DFT results

Compound, Symmetry, Case, Theory, Remark, Result, experimental value
Hf4SSe6Te, P3m1, "+3% uniaxial deformation along [1-100], cell otherwise fixed", PBE+D3(BJ), -, theoretical band-gap energy 0.0 eV, -
Hf2N2O, P-3m1, -, DFT (PBEsol), -, electron band mass 0.51 m0, -
Cd3ZnS2Se2, Pm, -, DFT (PBE), -, "⟨dNN⟩ (Zn site, 4-fold coordination) 2.454 Å", -
Pb2CGe, P-4m2, -, PET-OMAD-S (machine-learned potential), -, elastic constant C44 21.53 GPa, -
Na2LaBiSb, P4/nmm, -, PET-OMat-S (machine-learned potential), -, volume 31 Å³/atom, -
MnZnO2, I41/amd, -, PW91, -, density of states N(E) averaged over approximately EF ± 0.2 eV 0.077 states/eV per atom; electron spin polarization in an energy window around EF 70.23 %; largest atomic spin magnetic moment 4.294 μB, -
Pt3Te2, -, "sheet, -1% biaxial strain in its plane", PET-OMat-S (machine-learned potential), without LO-TO splitting, highest Γ-point phonon frequency 178 cm^-1, -
bismuth antimonate, P21/c, -, SevenNet-0 (machine-learned potential), -, bulk elastic modulus 80 GPa, -
Au5HCl4, I4/mmm, at 3 GPa, r2SCAN+D3(BJ), -, (V − V0)/V0 -10.66 %, -
PdAgCu2, P4/mmm, (001) plane strained biaxially by -0.75%, DFT (PBEsol), -, out-of-plane strain ε⊥ for the (001) orientation 1.302 %, -
Co2ZrSi6, P-3m1, (11-20) plane strained biaxially by +1%, DFT (PBE), -, volume 15 Å³/atom, -
Hf3GeO8, Cmmm, at 9 GPa, r2SCAN meta-GGA, -, maximum distance from O to its first-shell neighbors 2.519 Å; (V − V0)/V0 -3.145 %, -
CdHgSbCl, P3m1, at 0.5 GPa, DFT (PBE), -, "lattice parameter along the a axis 4.772 Å; lattice parameter c 7.053 Å; crystallographic density Dx 5.614 g/cm^3; average nearest-neighbor distance 2.734 Å; ⟨dNN⟩ (Sb site, 4-fold coordination) 2.764 Å", -
rhodium aluminide, Pm-3m, at the lattice parameters of NiAl, PBE+SOC, without LO-TO splitting, highest Γ-point phonon frequency 348 cm^-1, -
KInTe2, I4/mcm, (110) plane strained biaxially by +3%, DFT (PBE), -, lattice parameter along the a axis 8.891 Å; lattice parameter c 7.672 Å; crystallographic density Dx 4.486 g/cm^3; average nearest-neighbor distance 3.099 Å; minimum first-shell distance around K 3.774 Å; maximum distance from K to its first-shell neighbors 3.858 Å, "unstrained KInTe2 (I4/mcm): a = 8.52, c = 7.39 Å (diffraction)"
Zn2SnGeO6, R3, (0001) plane strained biaxially by -4.5%, r2SCAN meta-GGA, -, theoretical band-gap energy 1.9 eV, -